Compound	Symmetry	Case	experiment	Theory	Remark	Magnetic moment per atom [μB/atom]
Na3Mn2AsO6	C2/m	-	-	HSE06 hybrid DFT	-	0.0
ordered Ta0.5Nb0.5Co2	P-3m1	-	-	rSCAN	-	1.2
Co7In	Fm-3m	at p = 5 GPa	-	DFT (PBEsol)	-	1.3
VAl2	I4/mmm	-	-	r2SCAN+SOC	not the ground state	0.3
LiNi2IO6	R3	-	-	HSE06 hybrid DFT	-	0.0
epsilon carbide (Fe3C)	-	(0001) plane strained biaxially by -2.25%	unstrained Fe3C (cementite, Pnma): saturation moment per atom = 1.2 μB (291 K, average per Fe atom at 18 C)	MS0	-	1.6
Mn2CrTe6	C2/m	on the lattice of V2CrTe6	-	rev-vdW-DF2	-	0.8
L10 PtFe	P4/mmm	+1.6% (001) biaxial strain, out-of-plane dimension fixed	unstrained PtFe (P4/mmm): net moment = 1.7 μB/atom	r2SCAN+rVV10	not the ground state	0.0
Ni7Al	I4/mmm	-	-	HSE12	doubtful: the cell isn't fully relaxed	0.7
strontium iron niobate (Sr2FeNbO6)	I4/m	-	-	optPBE-vdW	not the ground state	0.3
vanadium monotelluride (VTe)	Cmcm	uniaxial ε_[100] = +2.4%, ε_⊥ = 0	-	r2SCAN meta-GGA	-	0.0
NaMnPO5	P-1	+4.5% shear strain between [001] and [010]	-	HSE06 hybrid DFT	-	0.0
EuAuTeF	P4/nmm	-	-	vdW-DF2	doubtful: it relaxed to a cell whose proportions differ from the given one's by over 8%	1.7
Ta2Mn3Al	P4/mmm	-	-	LAK	-	0.9
NaMoTl2F6	Fm-3m	-	-	r2SCAN meta-GGA	-	0.3
D03 triiron aluminide	-	(111) plane strained biaxially by -1%	unstrained Fe3Al (Fm-3m): saturation moment per atom = 1.3 μB	DFT (PBEsol)	-	1.4